How well do first-principles methods describe Zr6Co23 (Fm-3m)?

Volume
- expt.: 13.17 Å³/atom (diffraction)
- calculated, DFT-r2SCAN: 13.05 Å³/atom
- calculated, r2SCAN+rVV10: 12.92 Å³/atom